Within BEEF-vdW, 1T-titanium diselenide is found to have a formation energy of -1.09 eV per atom. Within PBE, c-boron nitride is found to have an elastic stiffness c33 of 779 GPa, an elastic stiffness c44 of 442 GPa and an elastic stiffness c66 of 442 GPa. Experimentally, it has a C44 of 480 GPa (cubic). orthorhombic calcium tantalum oxynitride (CaTaO2N) (Pmc21) (at the r²SCAN equilibrium geometry) was studied in HSE06 with spin-orbit coupling, where its calculated minimum direct energy gap equals 2.70 eV. As measured, CaTaO2N (orthorhombic perovskite, Pnma) has a band gap of 2.4 eV (powder, diffuse reflectance). Within HSE06+D3, rhombohedral AgAsSe2 (R-3m) is found to have a formation energy of -0.10 eV per atom. Experiment gives AgAsSe2 (phase not stated) a formation enthalpy of -54.4 kJ/mol, or -0.141 eV/atom (298 K, EMF). Within revPBE+D3, YMnO3 (P63cm) is found to have a calculated minimum direct energy gap of 0.65 eV. As measured, it has an optical gap of 1.35 eV (powder, absorption edge). rock-salt europium(II) oxide was studied in LDA, where its elastic stiffness c33 equals 276 GPa, its elastic stiffness c44 equals 61.4 GPa and its elastic stiffness c66 equals 61.4 GPa. When it is measured, the C44 is 54.2 GPa (single crystal, 78 K, ultrasonic velocities). Within revPBE, pyrope (Al2Mg3O12Si3) (remark: the highest of several) is found to have a zone-center LO phonon frequency of 994 cm-1. tetragonal AgTi2 (I4/mmm) was studied in OFR2, where its formation energy equals -0.07 eV per atom. Experiment gives AgTi2 (I4/mmm) a formation enthalpy of -6.901 kJ/mol, or -0.02384 eV/atom (powder, direct synthesis calorimetry). Within r2SCAN+D4, rhombohedral indium(III) hydroxide (In(OH)3) (R-3) is found to have a calculated minimum direct energy gap of 3.71 eV. When In(OH)3 (cubic, Im-3) is measured, the band gap is 4.99 eV (powder, UV-vis diffuse reflectance). monoclinic rhodium silicide (RhSi) (P21/c) was studied in PET-MAD (a learned potential that was trained on r2SCAN), at its own relaxed structure and not DFT's, where its volume equals 13.3 A^3/atom. Experiment gives it a volume of 13.04 Å³/atom (diffraction). TiBe12 (I4/mmm) was studied in r²SCAN, where its volume equals 8.6 A^3/atom. filled skutterudite Fe4LaSb12 was studied in r2SCAN+D4, where its polycrystalline shear modulus G equals 66.4 GPa, its aggregate Young's modulus equals 155 GPa, its Poisson's ratio of a randomly oriented polycrystal equals 0.169, its elastic stiffness c11 equals 196 GPa, its elastic stiffness c12 equals 19.4 GPa and its elastic stiffness c13 equals 19.4 GPa. Measurements on it find a shear modulus of 57 GPa (skutterudite, 298 K, 99% dense), a Young's modulus of 141 GPa (skutterudite, 298 K, 99% dense) and a Poisson's ratio of 0.23 (skutterudite, 298 K, 99% dense). Within r2SCANh, schreibersite (triiron phosphide) is found to have a Fe spin magnetic moment ms of 2.96 Bohr magnetons. When it is measured, the ordered moment is 1.83 μB (for Fe, neutron diffraction). Within HSEsol, GdPt (Pnma) is found to have a lattice constant a of 7.039 Å, a lattice constant b of 4.520 Å and a cell parameter along the c axis of 5.546 Å. Experimentally, it has a = 7.164, b = 4.458, c = 5.574 Å (diffraction, on the paper's own axes). Within r²SCAN, hexagonal perovskite Ba5O15Ta4 is found to have a static dielectric constant κ of 36.7. Measurements on Ba5O15Ta4 (P-3m1) find a static permittivity of 30 (ceramic, microwave frequency). parawollastonite-type cadmium metasilicate was studied in HSE06, where its volume equals 12.8 A^3/atom. In the lab, it shows a volume of 12.62 Å³/atom (293 K, diffraction). 2H-SnS2 (P-3m1) was studied in LDA, where its static dielectric constant κ equals 16.1. In experiments on it, the static permittivity is 6.2 (along c, infrared reflectivity). Within PBEsol, wurtzite magnesium telluride is found to have a calculated minimum direct energy gap of 2.38 eV. As measured, MgTe (P63mc) has a band gap of 3.49 eV (β, wurtzite, direct). Magnéli phase tetravanadium heptoxide was studied in r²SCAN, where its lattice constant a equals 5.544 Å, its lattice constant b equals 6.768 Å, its cell parameter along the c axis equals 6.973 Å, its β equals 70.28 ° and its unit cell angle ∠(a, b) equals 75.16 °. In experiments on it, a = 5.504 Å (four-circle X-ray diffraction, on the paper's own axes). A15 GeV3 (Pm-3n) was studied in vdW-DF-cx, where its formation energy equals -0.38 eV per atom. Measurements on it find a formation enthalpy of -141.2 kJ/mol (cubic, 298 K). HoMnO3 (P63cm) was studied in r2SCAN+rVV10, where its K0 equals 178 GPa. Within optB88-vdW, hexagonal Ce3Ga3Ge2O10S3 (P-62c) is found to have a formation energy of -2.26 eV per atom. Within B3LYP, pyrochlore yttrium dititanate (Fd-3m) (remark: without LO-TO splitting) is found to have a highest-frequency Γ mode without LO–TO splitting of 781 cm-1. LiYF4 (I41/a) was studied in HSE06+D3, where its K0 equals 90 GPa. In the lab, LiYF4 (I41/a) shows a bulk modulus of 81 GPa.